Relaxed structures from a DFT study of Co on Zr's site in PbZrO3 (Pbam)

They can include metastable forms and reference structures, such as a clean host or a free molecule. Learned potentials proposed many of the starting structures, and made any amorphous part.

A periodic cell (CoO48Pb16Zr15, charge +3, atomic moments summing to 1.9 μB), relaxed in r2SCAN with forces of up to 0.13 eV/Å left:
80
Lattice="-5.9157 0 8.2202 5.9157 0 8.2202 0 11.8259 0" pbc="T T T"
O 0.263 2.995 1.734
O -0.045 8.841 1.715
Co 1.393 4.501 2.132
O -0.156 5.602 2.118
Zr -1.459 7.415 2.066
O 0.017 11.806 2.442
O 1.319 4.142 3.866
Pb -1.552 4.435 3.883
Pb 1.178 1.548 3.957
O -1.312 1.883 4.094
O -1.691 7.676 4.108
O 1.394 9.502 4.089
Pb -1.269 10.33 4.312
Pb 1.928 7.356 4.412
O 0.15 0.036 5.676
O 3.022 5.855 5.682
O 0.354 6.29 5.657
O -2.784 5.736 5.965
O -2.741 11.638 6.01
O 3.11 11.656 5.97
Zr -1.52 1.51 6.141
Zr 4.398 1.491 6.179
O 2.976 2.983 6.154
Zr 1.504 4.407 6.18
Zr -1.425 7.368 6.188
Zr -4.35 10.373 6.186
Zr 1.525 10.367 6.2
O 2.636 8.545 6.304
O -3.206 8.604 6.336
O 0.05 2.962 6.364
O -0.338 9.136 6.358
O -2.946 2.913 6.546
O -1.193 1.157 8.22
O 4.689 1.201 8.245
Pb -4.657 1.646 8.236
Pb 1.173 1.581 8.233
O 1.549 4.735 8.155
O -1.693 6.97 8.238
O 4.168 7.049 8.203
Pb 4.745 10.29 8.224
O -4.681 10.631 8.231
O 1.237 10.625 8.195
Pb -1.768 4.385 8.286
Pb 1.76 7.414 8.271
Pb -1.264 10.331 8.263
Pb -4.191 7.36 8.371
Pb 4.62 4.362 8.475
O -4.209 4.794 8.577
O -2.983 8.829 9.893
O 2.918 8.817 9.995
O -0.038 8.86 10.037
O 0.218 2.76 10.068
O 3.212 3.166 10.119
O -2.808 3.236 10.246
Zr 1.423 4.483 10.244
Zr -1.555 1.436 10.297
Zr 4.34 1.409 10.283
Zr -1.397 7.443 10.278
Zr -4.383 10.297 10.276
Zr 1.528 10.34 10.295
O 2.872 0.085 10.427
O -0.237 5.731 10.441
O -3.021 0.029 10.537
O 2.874 5.96 10.53
O -0.048 11.78 10.596
O -3.422 6.104 10.822
Pb -1.709 4.368 12.142
Pb 1.165 1.465 12.221
O -1.243 1.825 12.33
O 1.488 4.106 12.34
O -1.729 7.72 12.331
O 1.43 9.967 12.333
Pb 1.799 7.464 12.476
Pb -1.217 10.399 12.508
O 0.085 0.032 14.038
Zr 1.499 4.404 14.296
O 0.165 5.99 14.347
Zr -1.336 7.314 14.436
O -0.257 9.052 14.545
O 0.095 2.925 14.757

A periodic cell (CoO48Pb16Zr15, charge +3), relaxed in r2SCAN with forces of up to 0.17 eV/Å left:
80
Lattice="-5.9157 0 8.2202 5.9157 0 8.2202 0 11.8259 0" pbc="T T T"
O 0.245 2.994 1.729
O -0.037 8.838 1.687
Co 1.413 4.517 2.143
O -0.125 5.658 2.133
Zr -1.444 7.396 2.062
O 0.033 11.823 2.449
Pb 1.135 1.615 3.917
O 1.235 4.065 3.918
Pb -1.454 4.432 3.888
O -1.292 1.907 4.091
O -1.714 7.713 4.115
O 1.382 9.504 4.078
Pb -1.279 10.35 4.294
Pb 1.925 7.349 4.412
O 0.175 0.06 5.649
O 3.023 5.848 5.694
O 0.332 6.278 5.654
O -2.768 5.728 5.943
O -2.719 11.611 6.026
O 3.127 11.635 5.975
Zr -1.52 1.51 6.15
Zr 4.398 1.485 6.178
O 2.972 2.961 6.169
Zr 1.505 4.394 6.172
Zr -1.43 7.354 6.179
Zr -4.357 10.371 6.195
Zr 1.527 10.37 6.189
O 2.627 8.549 6.308
O -0.37 9.15 6.344
O 0.044 2.947 6.386
O -3.265 8.551 6.412
O -2.955 2.901 6.54
O -1.196 1.14 8.223
O 4.689 1.177 8.239
Pb 1.176 1.586 8.228
O 1.548 4.732 8.158
O -1.707 6.951 8.245
O 4.174 7.058 8.199
Pb 4.731 10.286 8.224
O -4.685 10.649 8.233
O 1.228 10.617 8.187
Pb -4.666 1.65 8.251
Pb -1.784 4.384 8.293
Pb 1.78 7.397 8.287
Pb -1.26 10.34 8.263
Pb -4.143 7.298 8.399
Pb 4.674 4.377 8.464
O -4.206 4.862 8.518
O -3.016 8.793 9.871
O 2.929 8.831 9.991
O 0.21 2.76 10.072
O 3.204 3.165 10.115
O -0.038 8.864 10.054
Zr 1.439 4.483 10.247
Zr -1.556 1.44 10.301
Zr 4.333 1.432 10.261
O -2.828 3.237 10.253
Zr -1.379 7.438 10.289
Zr -4.392 10.303 10.265
Zr 1.54 10.339 10.297
O 2.882 0.086 10.424
O -0.238 5.731 10.438
O -3.008 0.015 10.543
O 2.863 5.982 10.517
O -0.043 11.781 10.599
O -3.404 6.061 10.838
Pb -1.723 4.372 12.146
Pb 1.169 1.492 12.208
O -1.238 1.823 12.33
O 1.452 4.112 12.336
O -1.731 7.726 12.325
O 1.463 9.961 12.342
Pb 1.789 7.447 12.457
Pb -1.217 10.412 12.498
O 0.095 0.03 14.03
Zr 1.507 4.412 14.297
O 0.177 6.013 14.367
Zr -1.342 7.324 14.428
O -0.274 9.068 14.539
O 0.088 2.931 14.767

A periodic cell (CoO48Pb16Zr15, charge +3, atomic moments summing to 3.8 μB), relaxed in r2SCAN with forces of up to 0.13 eV/Å left:
80
Lattice="-5.9157 0 8.2202 5.9157 0 8.2202 0 11.8259 0" pbc="T T T"
O 0.332 3.022 1.729
O -0.071 8.878 1.7
Co 1.396 4.487 2.12
O -0.328 5.672 2.093
Zr -1.464 7.426 2.065
O 0.026 0.009 2.451
O 1.351 4.133 3.857
Pb -1.537 4.464 3.876
Pb 1.199 1.5 4.002
O -1.302 1.889 4.094
O -1.739 7.699 4.11
O 1.383 9.501 4.085
Pb -1.278 10.318 4.311
Pb 1.92 7.356 4.421
O 0.33 6.281 5.637
O 0.157 0.035 5.659
O 3.006 5.862 5.695
O -2.813 5.75 5.968
O -2.729 11.632 6.021
O 3.095 11.67 5.962
Zr -1.513 1.507 6.138
O 2.981 2.983 6.147
Zr 4.401 1.488 6.178
Zr 1.509 4.404 6.174
Zr -1.445 7.371 6.193
Zr -4.347 10.365 6.185
Zr 1.524 10.357 6.202
O 2.645 8.558 6.3
O -0.339 9.137 6.344
O 0.052 2.959 6.366
O -3.191 8.625 6.381
O -2.964 2.879 6.58
O -1.152 1.121 8.211
Pb 1.206 1.565 8.211
Pb -4.676 1.651 8.2
O 1.583 4.711 8.159
O -1.692 6.98 8.239
O 4.126 7.029 8.195
Pb -1.28 10.312 8.242
Pb 4.739 10.302 8.222
O 1.216 10.639 8.191
O -4.673 10.702 8.237
O 4.708 1.201 8.255
Pb -1.729 4.362 8.299
Pb 1.743 7.418 8.3
Pb 4.56 4.469 8.433
Pb -4.197 7.356 8.365
O -4.173 4.784 8.583
O -2.991 8.834 9.89
O 2.896 8.842 9.94
O 0.301 2.7 10.078
O 3.285 3.228 10.149
O -0.037 8.839 10.061
O -2.638 3.169 10.202
Zr -1.527 1.407 10.284
Zr 4.339 1.409 10.291
Zr 1.419 4.48 10.251
Zr -1.413 7.435 10.278
Zr -4.383 10.305 10.275
Zr 1.525 10.337 10.292
O 2.862 0.106 10.409
O -0.291 5.676 10.419
O 2.75 6.049 10.532
O -3 0.005 10.573
O -0.033 11.745 10.648
O -3.469 6.144 10.807
Pb -1.702 4.318 12.128
Pb 1.177 1.473 12.216
O -1.216 1.825 12.341
O 1.464 4.115 12.347
O -1.726 7.711 12.335
O 1.467 9.959 12.339
Pb 1.782 7.455 12.439
Pb -1.212 10.405 12.486
O 0.077 0.018 14.049
Zr 1.501 4.411 14.306
O 0.122 5.942 14.398
Zr -1.342 7.319 14.431
O -0.23 9.03 14.578
O 0.121 2.893 14.775

A periodic cell (CoO48Pb16Zr15, charge +5), relaxed in r2SCAN with forces of up to 0.12 eV/Å left:
80
Lattice="-5.9157 0 8.2202 5.9157 0 8.2202 0 11.8259 0" pbc="T T T"
O -0.055 3.67 1.687
O -0.207 9.052 1.713
O 0.528 6.291 1.916
Zr -1.432 7.426 2.064
O 0.109 0.242 2.216
Pb -1.266 4.265 3.846
O 1.319 4.458 3.936
Pb 1.724 7.082 3.996
O -1.365 1.83 4.092
O -1.519 7.618 4.111
O 1.299 10.208 4.096
Pb 1.238 1.179 4.198
Pb -1.198 10.243 4.363
O 3.29 5.623 5.529
O 2.809 2.849 5.808
O 0.035 0.091 5.929
O -2.841 5.757 5.932
O -2.847 11.627 5.96
O 3.03 11.762 6.033
Zr -1.653 1.478 6.145
Zr 4.36 1.497 6.23
Zr 1.391 4.354 6.176
O 0.268 6.085 6.186
Zr -1.38 7.224 6.178
Zr 1.568 10.266 6.204
Zr -4.46 10.392 6.199
O -0.313 9.075 6.302
O -0.068 3.005 6.414
O 2.78 8.614 6.41
O -3.166 2.872 6.494
O -3.38 8.549 6.504
Pb 1.111 1.434 8.133
O 2.097 4.622 8.101
O -1.305 1.214 8.23
O 4.621 1.261 8.234
O 4.217 6.718 8.164
O -1.803 6.979 8.229
Pb -4.104 7.201 8.246
Pb -1.266 10.28 8.182
Pb 4.595 10.325 8.222
O 1.163 10.649 8.224
O -4.757 10.811 8.201
Pb -1.728 4.343 8.317
Pb 1.714 7.249 8.256
O -4.039 4.965 8.387
Pb 4.327 4.459 8.527
Pb -4.736 1.484 8.57
O 0.17 2.87 9.945
O -3.269 8.547 9.929
O 3.159 3.034 10.048
O 2.844 8.677 9.979
O -0.218 8.985 9.982
O 0.202 5.962 10.102
Co -4.401 4.69 10.194
Zr -4.426 10.287 10.242
Zr 4.23 1.3 10.31
Zr -1.519 1.397 10.259
O -3.036 3.101 10.291
Zr -1.307 7.305 10.282
Zr 1.483 10.214 10.29
Zr 1.475 4.378 10.356
O -2.963 11.798 10.372
O 3.296 5.67 10.453
O 2.854 11.75 10.46
O -0.03 0.043 10.673
O -2.772 5.69 10.699
Pb 1.212 1.409 12.225
Pb -2.308 4.06 12.214
O -1.187 2.156 12.316
O -1.383 7.699 12.3
O 1.289 4.265 12.388
O 1.264 9.925 12.352
Pb -1.216 10.237 12.418
Pb 1.732 7.318 12.625
O 0.06 0.239 13.976
Zr -1.398 7.351 14.344
Zr 1.425 4.43 14.4
O 0.456 6.407 14.579
O -0.362 9.173 14.588
O -0.429 3.516 15.049

A periodic cell (CoO48Pb16Zr15, charge +5), relaxed in r2SCAN with forces of up to 0.20 eV/Å left:
80
Lattice="-5.9157 0 8.2202 5.9157 0 8.2202 0 11.8259 0" pbc="T T T"
O 0.352 2.844 1.815
O -0.065 8.895 1.752
Zr -1.427 7.37 2.038
Co 1.403 4.402 2.122
O -0.208 5.609 2.141
O -0.058 0.006 2.422
Pb 1.021 1.549 3.693
Pb -1.598 4.449 3.914
O -1.31 1.917 4.04
O 1.468 3.807 3.966
O -1.679 7.657 4.083
O 1.382 9.528 4.08
Pb -1.286 10.301 4.207
Pb 1.9 7.367 4.366
O 0.379 0.206 5.435
O 3.231 5.558 5.475
O 0.455 6.294 5.647
O -2.735 5.76 6.036
O -2.641 11.601 6.031
O 3.203 11.603 6.001
Zr -1.509 1.546 6.115
Zr 1.575 10.367 6.149
Zr 4.39 1.538 6.191
Zr 1.488 4.339 6.226
Zr -1.407 7.399 6.16
Zr -4.315 10.393 6.155
O 2.629 8.487 6.277
O -3.148 8.64 6.335
O -0.343 9.228 6.277
O -2.953 2.88 6.424
O 2.868 2.854 6.426
O -0.014 3.004 6.407
Pb -1.308 10.327 8.141
O 1.167 10.662 8.147
O -1.276 1.134 8.224
O 4.695 1.191 8.222
Pb -4.644 1.635 8.166
Pb 1.241 1.551 8.184
Pb -1.807 4.453 8.184
O 1.44 4.833 8.182
O -1.601 7.014 8.246
O 4.178 7.009 8.161
Pb -4.206 7.27 8.241
Pb 4.741 10.32 8.221
O -4.639 10.667 8.229
Pb 1.753 7.411 8.335
Pb 4.755 4.474 8.42
O -4.297 4.773 8.404
O -2.962 8.873 9.972
O 2.948 8.903 9.971
O 0.21 2.732 10.058
O 3.151 3.215 10.096
O 0.021 8.784 10.123
Zr 4.243 1.465 10.209
O -2.831 3.359 10.204
O 2.758 0.169 10.345
Zr -1.499 1.454 10.255
Zr 1.402 4.467 10.264
Zr -1.439 7.479 10.279
Zr -4.409 10.277 10.263
Zr 1.518 10.329 10.269
O 2.728 6.084 10.47
O -0.51 5.535 10.707
O -0.187 11.805 10.687
O -3.236 0.305 10.806
O -3.426 5.971 10.861
Pb -2.001 4.412 11.959
Pb 1.203 1.577 12.252
O -1.325 2.285 12.345
O 1.574 4.153 12.341
O -1.8 7.731 12.338
O 1.489 10.017 12.315
Pb 1.792 7.498 12.408
Pb -1.22 10.402 12.518
O 0.108 0.092 13.972
Zr 1.493 4.438 14.343
O 0.216 6.064 14.364
Zr -1.316 7.354 14.389
O -0.219 9.054 14.53
O 0.094 2.937 14.737

A periodic cell (CoO48Pb16Zr15, charge +4, atomic moments summing to 1 μB), relaxed in r2SCAN with forces of up to 0.15 eV/Å left:
80
Lattice="-5.9157 0 8.2202 5.9157 0 8.2202 0 11.8259 0" pbc="T T T"
O -0.09 3.593 1.72
O -0.14 9.003 1.734
O 0.381 6.13 2.128
Zr -1.396 7.384 2.089
O 0.125 0.253 2.2
Pb -1.298 4.309 3.854
O 1.308 4.342 3.924
Pb 1.684 7.143 3.994
O -1.356 1.853 4.086
O -1.451 7.577 4.103
O 1.29 10.232 4.128
Pb 1.222 1.198 4.204
Pb -1.214 10.217 4.41
O 3.225 5.639 5.507
O 2.81 2.865 5.821
O 0.031 0.104 5.948
O -2.877 11.696 5.909
O -2.875 5.774 5.999
O 3.028 11.779 6.042
Zr -1.654 1.509 6.144
Zr 4.364 1.497 6.238
Zr 1.373 4.375 6.188
O 0.248 6.085 6.166
Zr -1.423 7.266 6.201
O -3.192 8.683 6.189
Zr 1.589 10.272 6.215
Zr -4.404 10.361 6.16
O -0.265 9.079 6.325
O -0.07 3.015 6.424
O 2.792 8.624 6.439
O -3.146 2.894 6.487
Pb 1.103 1.459 8.108
O 2.08 4.632 8.101
O -1.319 1.209 8.223
O 4.635 1.243 8.234
O 4.303 6.66 8.157
O -1.789 7.078 8.237
Pb -1.229 10.279 8.2
Pb 4.68 10.284 8.232
O -4.68 10.74 8.195
O 1.173 10.678 8.23
Pb -1.832 4.406 8.29
Pb 1.712 7.248 8.279
Pb -4.261 7.316 8.258
O -4.165 4.867 8.438
Pb 4.316 4.434 8.537
Pb -4.702 1.418 8.557
O 0.155 2.87 9.922
O 3.157 3.037 10.007
O 2.883 8.686 9.965
O -0.152 8.96 9.951
O 0.165 5.944 10.129
Co -4.442 4.623 10.239
O -3.125 8.669 10.18
Zr 4.26 1.317 10.307
Zr -1.498 1.417 10.251
O -3.051 3.117 10.284
Zr -1.341 7.349 10.273
Zr 1.522 10.224 10.271
Zr -4.366 10.279 10.289
O -2.972 0.023 10.385
Zr 1.443 4.38 10.353
O 3.241 5.682 10.442
O 2.883 11.76 10.472
O -0.036 0.047 10.645
O -2.831 5.69 10.711
Pb 1.241 1.39 12.242
Pb -2.319 4.062 12.227
O -1.186 2.178 12.315
O -1.368 7.719 12.303
O 1.211 9.965 12.312
O 1.345 4.167 12.379
Pb -1.209 10.227 12.397
Pb 1.723 7.334 12.58
O 0.06 0.255 13.981
O 0.359 6.283 14.3
Zr -1.395 7.318 14.309
Zr 1.383 4.439 14.396
O -0.291 9.111 14.603
O -0.464 3.508 15.058

A periodic cell (CoO48Pb16Zr15, charge +7, atomic moments summing to 1.9 μB), relaxed in r2SCAN with forces of up to 0.18 eV/Å left:
80
Lattice="-5.9157 0 8.2202 5.9157 0 8.2202 0 11.8259 0" pbc="T T T"
O 0.507 2.787 1.82
O -0.068 8.941 1.76
Co 1.456 4.302 2.113
O -0.227 5.273 2.388
O -0.098 0.091 2.56
Pb 1.085 1.569 3.738
Pb -1.823 4.457 3.747
O 1.542 3.731 3.979
O -1.289 2.297 4.077
O -1.678 7.78 4.079
O 1.434 9.522 4.083
Pb -1.331 10.325 4.223
Pb 1.957 7.354 4.396
O 0.36 0.338 5.455
O -2.454 5.484 5.619
O 0.423 6.323 5.641
O 3.078 5.843 5.723
O -2.667 11.667 5.941
O 3.198 11.604 6.017
Zr 4.354 1.512 6.14
Zr -1.384 7.398 6.098
Zr 1.564 10.383 6.131
Zr -1.511 1.585 6.167
Zr 1.487 4.416 6.193
Zr -4.302 10.385 6.171
O 2.92 2.942 6.29
O -3.219 8.55 6.28
O 2.7 8.605 6.315
O -0.326 9.182 6.294
O -2.999 2.87 6.575
O -0.059 3.124 6.587
Pb -4.666 1.568 8.099
Pb 4.729 10.37 8.105
O 1.195 10.675 8.12
O -1.252 1.128 8.19
O 4.694 1.257 8.232
Pb 1.181 1.582 8.191
Pb -1.812 4.402 8.233
O 1.728 4.803 8.19
O -1.788 6.899 8.152
O 4.246 6.992 8.21
Pb 1.724 7.459 8.184
Pb -1.274 10.333 8.213
O -4.632 10.731 8.239
Pb -4.239 7.329 8.343
Pb 4.405 4.483 8.399
O -4.287 4.779 8.488
O -2.977 8.914 9.899
O 0.131 2.818 10.027
O 2.873 8.814 9.962
O -0.047 8.851 9.957
O 3.236 3.222 10.124
Zr 4.266 1.425 10.2
O -2.81 3.379 10.157
Zr 1.32 4.492 10.215
Zr -1.429 7.467 10.233
Zr 1.466 10.37 10.238
Zr -1.528 1.435 10.293
Zr 4.402 7.52 10.264
Zr -4.402 10.287 10.281
O 2.819 0.111 10.38
O -0.231 5.778 10.377
O -0.154 11.756 10.52
O 2.987 5.89 10.623
O -3.29 0.332 10.777
O -3.458 6.052 10.858
Pb -1.782 4.42 12.153
Pb 1.151 1.485 12.312
O -1.276 1.834 12.315
O 1.639 4.073 12.3
O -1.695 7.714 12.301
O 1.436 10.017 12.3
Pb 1.727 7.555 12.431
Pb -1.214 10.369 12.533
O 0.14 0.059 14.091
Zr 1.466 4.375 14.303
O 0.307 6.079 14.316
Zr -1.301 7.319 14.413
O -0.223 9.078 14.521
O 0.102 2.925 14.583

A periodic cell (CoO48Pb16Zr15, charge +6, atomic moments summing to 1 μB), relaxed in r2SCAN with forces of up to 0.15 eV/Å left:
80
Lattice="-5.9157 0 8.2202 5.9157 0 8.2202 0 11.8259 0" pbc="T T T"
O -0.073 8.928 1.75
O 0.5 2.738 1.872
Co 1.407 4.303 2.201
O -0.206 5.233 2.432
O -0.106 0.054 2.527
Pb 1.07 1.546 3.729
Pb -1.874 4.442 3.769
O 1.521 3.734 3.999
O -1.318 2.26 4.065
O -1.656 7.78 4.071
O 1.409 9.498 4.087
Pb -1.32 10.32 4.224
Pb 1.953 7.343 4.387
O 0.351 0.279 5.403
O -2.493 5.541 5.621
O 3.069 5.85 5.718
O 0.418 6.316 5.657
O -2.651 11.644 5.97
O 3.176 11.638 6.02
Zr -1.387 7.403 6.109
Zr 1.565 10.381 6.132
Zr 4.372 1.518 6.151
Zr -1.493 1.589 6.154
Zr -4.428 4.415 6.194
Zr 1.479 4.406 6.191
Zr -4.298 10.392 6.166
O 2.999 3.012 6.309
O -3.233 8.54 6.259
O 2.698 8.616 6.324
O -0.33 9.194 6.298
O -2.959 2.875 6.497
O 0.039 3.01 6.506
Pb -4.622 1.6 8.123
Pb 4.754 10.377 8.105
O 1.176 10.7 8.114
O -1.249 1.155 8.204
O 4.717 1.288 8.228
Pb 1.18 1.575 8.225
O 1.709 4.792 8.191
O -1.774 6.981 8.164
O 4.244 6.99 8.199
Pb 1.72 7.467 8.178
Pb -1.275 10.357 8.218
O -4.623 10.687 8.238
Pb -1.804 4.408 8.292
Pb 4.331 4.463 8.342
O -4.273 4.749 8.34
Pb -4.233 7.315 8.334
O 2.868 8.833 9.94
O -2.989 8.898 9.932
O -0.031 8.857 9.954
O 0.157 2.803 10.082
O 3.229 3.219 10.097
Zr 4.277 1.436 10.196
O -2.82 3.323 10.187
Zr 1.321 4.498 10.232
Zr -1.416 7.491 10.221
Zr -1.554 1.461 10.304
Zr 4.373 7.536 10.258
Zr -4.412 10.275 10.278
Zr 1.457 10.398 10.252
O 2.813 0.129 10.357
O -0.228 5.785 10.396
O -0.181 11.738 10.505
O 2.992 5.892 10.6
O -3.291 0.309 10.781
O -3.481 6.003 10.852
Pb -1.787 4.422 12.156
Pb 1.167 1.584 12.342
O -1.267 1.817 12.324
O 1.697 4.079 12.3
O -1.717 7.708 12.294
O 1.427 10.026 12.298
Pb 1.723 7.529 12.454
Pb -1.203 10.412 12.524
O 0.12 0.039 14.103
O 0.292 6.102 14.249
Zr -1.31 7.337 14.402
O 0.137 2.922 14.545
O -0.225 9.077 14.517

A periodic cell (CoO48Pb16Zr15, charge +6, atomic moments summing to 1 μB), relaxed in r2SCAN with forces of up to 0.13 eV/Å left:
80
Lattice="-5.9157 0 8.2202 5.9157 0 8.2202 0 11.8259 0" pbc="T T T"
O 0.331 2.839 1.787
O -0.051 8.883 1.755
Co 1.375 4.423 2.096
O -0.172 5.504 2.171
O -0.068 0.004 2.417
Pb 1.008 1.538 3.676
O 1.469 3.757 3.941
Pb -1.624 4.441 3.907
O -1.3 1.925 4.035
O -1.682 7.631 4.086
O 1.406 9.527 4.079
Pb -1.301 10.317 4.218
Pb 1.907 7.377 4.382
O 0.394 0.218 5.421
O 3.242 5.542 5.473
O 0.468 6.298 5.65
O -2.627 11.598 6.025
O 3.214 11.602 6.002
Zr -1.515 1.558 6.12
O -2.738 5.746 6.087
Zr 1.58 10.37 6.143
Zr 4.394 1.542 6.182
Zr 1.491 4.337 6.22
Zr -1.395 7.397 6.154
Zr -4.317 10.405 6.154
O 2.636 8.484 6.287
O -3.148 8.636 6.344
O -0.339 9.226 6.269
O -2.967 2.882 6.438
O -0.022 3.017 6.409
O 2.87 2.861 6.46
Pb -1.318 10.329 8.135
O 1.173 10.656 8.145
O -1.285 1.137 8.222
O 4.681 1.177 8.216
Pb 1.246 1.545 8.185
Pb -4.644 1.628 8.157
Pb -1.758 4.462 8.165
O 1.434 4.843 8.175
O -1.579 7.019 8.248
O 4.184 7.001 8.169
Pb -4.171 7.317 8.212
Pb 4.739 10.345 8.195
O -4.637 10.662 8.228
Pb 1.739 7.416 8.31
Pb 4.672 4.433 8.402
O -4.272 4.767 8.511
O -2.96 8.877 9.952
O 2.964 8.897 9.984
O 0.205 2.735 10.058
O 3.145 3.214 10.081
O 0.033 8.782 10.137
Zr -1.502 1.468 10.248
Zr 4.239 1.46 10.202
O -2.816 3.378 10.197
Zr 4.452 7.41 10.249
Zr 1.391 4.472 10.253
Zr -1.436 7.49 10.283
Zr -4.421 10.269 10.263
Zr 1.51 10.33 10.266
O 2.74 0.179 10.352
O 2.75 6.061 10.467
O -0.509 5.541 10.703
O -0.189 11.809 10.693
O -3.264 0.35 10.834
O -3.44 5.984 10.891
Pb -1.991 4.421 11.949
Pb 1.208 1.545 12.212
O -1.339 2.305 12.347
O 1.573 4.156 12.337
O -1.797 7.727 12.344
O 1.508 10.019 12.316
Pb 1.784 7.509 12.412
Pb -1.237 10.393 12.518
O 0.114 0.099 13.971
Zr 1.487 4.423 14.31
O 0.233 6.059 14.399
Zr -1.304 7.348 14.398
O -0.206 9.048 14.525
O 0.074 2.96 14.769

A periodic cell (CoO48Pb16Zr15, charge -1, atomic moments summing to 3.9 μB), relaxed in r2SCAN with forces of up to 0.18 eV/Å left:
80
Lattice="-5.9157 0 8.2202 5.9157 0 8.2202 0 11.8259 0" pbc="T T T"
O -0.145 8.931 1.777
O 0.222 2.829 1.925
Co 1.269 4.589 2.083
O 0.029 5.886 2.143
Zr -1.481 7.407 2.069
O -0.027 11.789 2.394
Pb 1.161 1.743 3.903
O -1.337 1.816 4.111
O 1.562 4.14 4.068
Pb -1.816 4.481 4.137
Pb 1.8 7.361 4.07
O -1.628 7.698 4.114
O 1.32 9.964 4.118
Pb -1.13 10.446 4.17
O -2.929 5.859 5.821
O 2.952 5.904 5.819
O -0.02 11.784 5.852
O 0.014 5.942 6.026
O -2.898 11.773 5.992
O 3.054 11.751 6.066
Zr -1.513 1.487 6.17
Zr 4.387 1.49 6.177
Zr 1.418 4.464 6.152
Zr -1.43 7.377 6.188
Zr -4.366 10.378 6.198
Zr 1.549 10.394 6.152
O -3.221 8.658 6.313
O 0.174 2.831 6.389
O -2.817 3.046 6.42
O 3.081 3.038 6.422
O 2.739 8.71 6.399
O -0.199 8.998 6.417
O -1.174 1.136 8.23
O 4.753 1.185 8.233
Pb 1.228 1.588 8.209
O 1.76 4.767 8.219
O 4.131 7.037 8.216
O -1.791 7.097 8.224
Pb 1.729 7.462 8.188
Pb -1.174 10.315 8.204
Pb 4.736 10.312 8.229
O -4.708 10.637 8.222
O 1.188 10.667 8.227
Pb -4.677 1.743 8.324
Pb 4.137 4.395 8.255
O -4.234 4.641 8.271
Pb -1.896 4.386 8.369
Pb -4.206 7.333 8.364
O 0.196 2.808 10.049
O 3.108 3.05 9.999
O 2.804 8.738 10.014
O -0.158 8.97 10.013
O -2.764 3.041 10.146
O -3.16 8.709 10.088
Zr -1.508 1.419 10.289
Zr 4.364 1.461 10.273
Zr 1.412 4.46 10.296
Zr -1.419 7.398 10.277
Zr -4.384 10.366 10.29
Zr 1.533 10.353 10.292
O -0.059 5.866 10.401
O -2.948 11.805 10.413
O 2.955 11.819 10.429
O -3.017 5.888 10.524
O 3.007 5.841 10.602
O 0.016 11.797 10.672
Pb -1.958 4.406 12.122
O -1.309 1.805 12.344
O 1.634 4.077 12.338
O -1.649 7.701 12.323
O 1.339 9.955 12.337
Pb 1.16 1.478 12.356
Pb -1.143 10.36 12.437
Pb 1.78 7.44 12.518
O 0.032 -0.001 13.999
O 0.086 6.005 14.268
Zr 1.411 4.451 14.404
Zr -1.443 7.357 14.385
O 0.168 2.832 14.614
O -0.252 9.047 14.566

A periodic cell (CoO48Pb16Zr15, charge -3, atomic moments summing to 2.1 μB), relaxed in r2SCAN with forces of up to 0.13 eV/Å left:
80
Lattice="-5.9157 0 8.2202 5.9157 0 8.2202 0 11.8259 0" pbc="T T T"
O -0.286 9.124 1.816
O 0.244 2.631 1.901
Co 0.763 4.505 2.071
O 0.251 6.378 2.104
O 0.009 11.816 2.448
Pb 1.324 1.726 3.751
Pb -1.476 4.376 3.796
Pb 1.709 7.237 3.836
O -1.327 1.839 4.118
O 1.502 4.148 4.141
O -1.615 7.703 4.109
O 1.271 9.968 4.114
Pb -1.154 10.415 4.093
O 2.942 5.902 5.873
O -3.04 5.97 5.895
O -0.12 11.686 5.933
O -2.992 0.039 5.998
O 2.984 11.777 6.04
Zr -1.518 1.504 6.146
O -0.017 5.893 6.068
Zr 1.538 10.355 6.121
Zr 4.359 1.469 6.154
Zr 1.397 4.445 6.185
Zr -1.444 7.344 6.185
Zr -4.341 10.336 6.176
O -3.037 8.812 6.295
O 3.075 3.027 6.366
O 0.158 2.803 6.458
O -2.885 2.992 6.514
O 2.846 8.785 6.476
O -0.084 8.888 6.478
Pb -1.185 10.311 8.044
Pb 1.719 7.426 8.098
Pb 4.699 10.307 8.112
O -1.168 1.098 8.232
O 4.687 1.144 8.22
Pb 1.209 1.565 8.174
Pb -4.644 1.659 8.197
Pb 4.213 4.449 8.178
O -4.286 4.732 8.232
O 1.827 4.722 8.239
O 4.161 7.001 8.22
O -1.775 7.129 8.231
O -4.695 10.646 8.22
O 1.2 10.694 8.222
Pb -4.28 7.18 8.344
Pb -2.042 4.397 8.53
O 0.199 2.823 10
O 2.717 8.7 9.997
O -0.232 9.091 10.035
O 3.2 3.098 10.132
O -2.766 2.928 10.212
O -3.236 8.646 10.179
Zr -1.465 1.371 10.272
Zr 4.376 1.407 10.253
Zr 1.437 4.44 10.298
Zr -1.374 7.401 10.257
Zr 4.442 7.459 10.253
Zr -4.394 10.337 10.26
Zr 1.517 10.343 10.258
O 0.11 5.994 10.351
O -2.917 11.752 10.436
O 3.002 11.747 10.46
O -2.83 5.905 10.552
O 3.05 5.863 10.641
O 0.082 0.014 10.703
Pb -2.04 4.358 12.113
O -1.277 1.768 12.343
O 1.482 4.089 12.323
O -1.509 7.721 12.323
O 1.312 9.945 12.328
Pb 1.16 1.472 12.424
Pb 1.831 7.346 12.379
Pb -1.113 10.288 12.369
O -0.002 11.796 14.038
Zr 1.449 4.44 14.346
O -0.001 5.908 14.324
Zr -1.445 7.334 14.337
O 0.159 2.798 14.647
O -0.176 8.989 14.601
